We ran DFT (PBEsol) on CaZn2Ag2 (I4/mmm) and found that its V/N is 19.4 Å³/atom. When CaReF6 (R-3) is calculated with hybrid DFT (HSE06), the V/N is 18.3 Å³/atom. When CdHgSTe (Pmm2) (+0.8% biaxial strain in the (001) plane) is calculated with GAM, the V/N is 33.0 Å³/atom. We ran DFT (PBEsol) on IrSiY₂ (Amm2, #38) (uniaxially strained by +2% along [001]) and found that its V/N is 21.4 Å³/atom. When HgMgSSe₂Zn (Cc, #9) is calculated with TPSSh, the V/N is 25.1 Å³/atom. When LiBaSF (P4/nmm) is calculated with PET-MAD-S 1.6 (machine-learned potential), the V/N is 19.9 Å³/atom. We ran r2SCAN-L on La2PtAl3 (R-3m) (at 0.5 GPa) and found that its V/N is 21.0 Å³/atom. We ran r2SCAN+SOC on AuCu₂Se₄V (P-42m, #111) and found that its V/N is 23.3 Å³/atom. When CHfN₃V₃ (Amm2, #38) is calculated with SevenNet-l3i5 (machine-learned potential), the V/N is 9.6 Å³/atom. We ran N12 on O₄Zr₃ (I4/mmm, #139) and found that its V/N is 12.1 Å³/atom. We ran DFT (PBEsol) on ordered Hf₀.₂₅Zr₀.₇₅VGe (I4mm, #107) and found that its V/N is 16.3 Å³/atom. When LaNaOSe (P4/nmm, #129) is calculated with r2SCAN+D3(BJ), the V/N is 20.9 Å³/atom. We ran TPSS on Li₅Ni (P-62m, #189) and found that its V/N is 15.5 Å³/atom. We ran PET-OMat-S (machine-learned potential) on ordered GaAs₀.₅Sb₀.₅ (Cm, #8) (uniaxially strained by -1.5% along [100]) and found that its V/N is 26.5 Å³/atom. We ran AM05 on α-Ti (P6₃/mmc, #194) (biaxially strained by +2.4% in the (10-10) plane) and found that its V/N is 17.1 Å³/atom. In the lab, unstrained Ti (P63/mmc) shows a volume of 17.66 Å³/atom (diffraction). When Ge2Sn3 (R3m) (+1.5% biaxial strain in the (0001) plane) is calculated with PET-OMAD-S (machine-learned potential), the V/N is 30.4 Å³/atom. We ran hybrid DFT (HSE06) on NbPdZn₂ (P4/mmm, #123) and found that its V/N is 15.1 Å³/atom. We ran hybrid DFT (HSE06) on Cs3KH4 (Pm-3m) and found that its V/N is 30.8 Å³/atom. When Mg3Rh2Ir (Cmmm) is calculated with AM05, the V/N is 14.7 Å³/atom. We ran DFT (r2SCAN) on FeV₃ (Pm-3n, #223) (biaxially strained by -0.75% in the (001) plane) and found that its V/N is 12.2 Å³/atom. We ran DFT (PBEsol) on Au₂Ge₂MgSr (P-3m1, #164) and found that its V/N is 20.7 Å³/atom. When zinc-blende ZnSe (F-43m) (at 0.5 GPa) is calculated with optB88-vdW, the V/N is 23.6 Å³/atom. Experiment gives ZnSe (F-43m) at ambient pressure a volume of 22.76 Å³/atom (diffraction). We ran hybrid DFT (HSE06) on TaSb2N3 (P4/mmm) and found that its V/N is 14.1 Å³/atom. We ran DFT (PBEsol) on SnTe₃ (P4/mmm, #123) and found that its V/N is 31.2 Å³/atom.